Computed values

- La2PNSe4 (space group P21/c): r2SCAN volume 26.2 Å³/atom
- Pt3RhO5 (space group No. 25): r2SCAN volume 12.5 Å³/atom
- Pd2SiS4 (space group No. 129): rev-vdW-DF2 volume 20.5 Å³/atom
- YRhZnSi (space group No. 62): r2SCAN volume 17.2 Å³/atom
- NaAuHfO3 (space group No. 12): r2SCAN volume 14.5 Å³/atom
- ZnGaAlO4 (space group No. 91): r2SCAN volume 9.9 Å³/atom
- MgMoO4 (space group No. 216): r2SCAN volume 25.9 Å³/atom [measured: MgMoO4 (C2/m): volume 13.23 Å³/atom (293 K, diffraction)]
- CaHg3As6O18Br2 (space group No. 1): r2SCAN+rVV10 volume 14.3 Å³/atom
- BaGdO (space group P4/nmm): r2SCAN volume 34.8 Å³/atom
- PbHg2F6 (space group No. 71): r2SCAN volume 15.1 Å³/atom
- SnVF4 (space group No. 33): r2SCAN+U+rVV10 volume 13.7 Å³/atom
- CsCN (space group No. 160): SCAN volume 25.0 Å³/atom
- Ru2IrO6 (space group No. 58): r2SCAN volume 10.5 Å³/atom
- Ge2SiO6 (space group Pbcn): HSE06 volume 8.6 Å³/atom
- LuNiGe3 (space group Cmmm): r2SCAN volume 17.4 Å³/atom
- Zn2TiTe4 (space group No. 6): r2SCAN+rVV10 volume 28.4 Å³/atom
- MgAlBO4 (space group No. 62): r2SCAN volume 8.6 Å³/atom [measured: volume 8.66 Å³/atom (diffraction)]
- CaTh2Sc (space group P4/mmm): r2SCAN volume 32.1 Å³/atom
- VO2(M1) (space group P21/c): r2SCAN volume 9.7 Å³/atom [measured: volume 9.84 Å³/atom (diffraction)]
- LaMo3N5 (space group Pbcm), no spin: r2SCAN volume 12.2 Å³/atom
- CsLiGe2 (space group No. 227): r2SCAN volume 31.3 Å³/atom
- Zn3HfO5 (space group P21/c): r2SCAN volume 11.6 Å³/atom
- Cu2Mo2O5 (space group No. 2): r2SCAN volume 12.0 Å³/atom
- FeN (space group No. 216): r2SCAN volume 10.9 Å³/atom [measured: volume 9.99 Å³/atom (diffraction)]
- AlTiTaN4 (space group No. 62): r2SCAN volume 10.9 Å³/atom
- Mn5TeCl9 (space group No. 18): r2SCAN volume 22.9 Å³/atom
- Sr5C2Te (space group No. 13): r2SCAN volume 39.1 Å³/atom
- ZrOs8B (space group No. 162): r2SCAN volume 14.0 Å³/atom
- CuFeO2 (space group I41/amd): r2SCAN+U volume 10.2 Å³/atom [measured: CuFeO2 (R-3m): volume 11.41 Å³/atom (diffraction)]
- PaN2 (space group Fm-3m): r2SCAN volume 13.3 Å³/atom
- IrSiO4 (space group No. 63): r2SCAN volume 11.0 Å³/atom
- Te2S (space group No. 144): r2SCAN+rVV10 volume 31.6 Å³/atom